Compound & Symmetry & Case & Functional & Remark & Result & expt. \\
\hline
MoPt2 & Immm & - & r2SCAN & - & D_calc 17.81 g/cc; energy relative to competing phases -70 meV/atom; atomization energy per atom 6.03 eV per atom; DOS at E_F 0.60 per eV per atom & - \\
Ca6O8Zr & Cmc2_1 & - & r2SCAN & - & average volume per atom 14 Å3/atom & - \\
S8ThZr3 & P-3m1 & - & r2SCAN+D4 & - & formation energy per atom -1.9 eV per atom & - \\
CuNaO2 & C2/m & (10-1) face & r2SCAN+U+rVV10 & - & specific surface energy 0.5 J m⁻² & - \\
zinc-blende BeS & F-43m & (110) face & r2SCAN & - & valence band maximum below the vacuum level 6.7 eV & - \\
HgZnSn2P4 & I-4 & - & r2SCAN+rVV10 & - & B_0 73 GPa & - \\
BiNd2Pr3Pt2 & Fmm2 & - & r2SCAN & 4f moments left out & magnetic moment per atom 0.0 μB/atom & - \\
Al3O7P & R3m & - & r2SCAN & - & magnetic moment per atom 0.0 μB/atom & - \\
CdCrO4 & Pmn2_1 & - & r2SCAN+U & - & average volume per atom 13 Å3/atom & CdCrO4 (Cmcm): volume 14.29 Å³/atom (diffraction) \\
Y2ScO3(OH)Se & R-3m & (0001) surface & band alignment in G0W0 (on r2SCAN's bands) & - & ionization energy (G0W0) 4.06 eV; G0W0 electron affinity 0.02 eV & - \\
GeO4Ti & I-4m2 & - & r2SCAN & - & B_0 204 GPa & - \\
La2Mn2O3Se2 & I4/mmm & - & HSE06 & - & site magnetic moment (max.) 4.02 μB; saturation magnetization 0.00 T; energy of the lowest non-ferromagnetic order relative to the ferromagnetic state -143 meV per magnetic atom & ordered moment 4.147 μB (for Mn, 6 K, neutron powder diffraction) \\